DFT results

## monoclinic Sn2PbSi5 (tin lead silicide) (#6), +3.6% biaxial strain in the (001) plane, other dimensions held
PBE results
electronic DOS in a window of about ±0.2 eV centered on the Fermi energy: 0.048 states/eV per atom
energy difference ΔE with respect to the unstrained lattice: 27.62 meV atom⁻¹
average in-plane normal stress (+ tensile, − compressive): 4.283 GPa

## AlB2-type lutetium diboride
PET-MAD-S 1.6 (machine-learned potential) results
volume: 11.0 Å³ per atom
experiment: volume 11.26 Å³/atom (diffraction)

## trigonal ordered Ga0.5Al0.5N (#156), -0.8% biaxial strain in the (11-20) plane
PBE0@PBE results
theoretical VBM–CBM gap: 4.63 eV

## cubic Ag6SbAsO8 (#195)
PBEsol results
theoretical VBM–CBM gap: 0.00 eV

## Sc2SeTe2, two-dimensional crystal, +2.4% uniaxial strain in its plane, at right angles to a shortest lattice vector, other dimensions held
HSE06 results
EA: 4.36 eV

## TaPtSe2Te2 (Pm)
PBE+D3(BJ) results
crystal density: 9.413 g/cc
average distance from each atom to its closest neighbor: 2.631 Å
a-axis length: 6.131 Å
lattice parameter b: 3.680 Å
lattice parameter c: 6.170 Å
angle between the a and c axes of the conventional cell: 90.17 deg

## Cd4SSeTe2 (R3m), +1.5% biaxial strain in the (0001) plane
PET-OMat-S+D3(BJ) (machine-learned potential) results
volume: 31.2 Å³ per atom

## Ta3VO10 (Cm)
PET-MAD-S 1.6 (machine-learned potential) results
remark: without LO-TO splitting
highest phonon wavenumber at q = 0 (without LO–TO splitting): 1060 1/cm

## CdZn2O3 (Cm)
PBEsol results
a-axis length: 12.16 Å
lattice parameter b: 3.329 Å
lattice parameter c: 8.062 Å
crystal density: 6.114 g/cc
average distance from each atom to its closest neighbor: 2.003 Å
angle between the a and c axes of the conventional cell: 104.3 deg

## orthorhombic In3NAs2 (#44)
PBEsol results
volume: 23.2 Å³ per atom

## cubic Cu-In compound CuIn (#221)
LDA results
electronic DOS in a window of about ±0.2 eV centered on the Fermi energy: 0.386 states/eV per atom
average v_F: 11.30 10⁵ m/s

## monoclinic In2YAl3N6 (indium yttrium aluminum nitride) (#8)
PBE results
theoretical VBM–CBM gap: 1.58 eV

## orthorhombic NaMnSiO4 (#62)
PBE+U results
volume: 11.5 Å³ per atom

## orthorhombic ordered Hf0.5Zr0.5O2 (#18)
PBEsol results
volume: 12.1 Å³ per atom

## trigonal Pb3S2Se (#164), +1.5% uniaxial strain along [11-20]
PBEsol results
energy difference ΔE with respect to the unstrained lattice: 1.063 meV atom⁻¹
stress along the uniaxial loading direction (positive for tension): 0.893 GPa

## NiSO3F (P21/c)
PBE+U results
a-axis length: 4.857 Å
lattice parameter b: 5.452 Å
lattice parameter c: 12.34 Å
angle between the a and c axes of the conventional cell: 109.2 deg